formula, symmetry, case, experiment, theory, calculated smallest direct gap [eV]
Pb2SSe(11-20), No. 166, 4.2 Å slab, "bulk PbS0.5Se0.5 (alloy, Fm-3m): band gap 0.33 eV (300 K)", revPBE, 1.881
Al5P4As, I-4, "(100) surface, 8.8 Å film", -, LDA, 0.819
SiO2, -, "(001) thin film, ≈8 Å thick, Si → Sn substitution at the outermost Si sites", -, HSE06, 1.617
6H-ZnS, P63mc, "(10-10) surface, 11.1 Å film", "bulk ZnS (6H, P63mc): band gap 3.84 eV", PBE, 0.927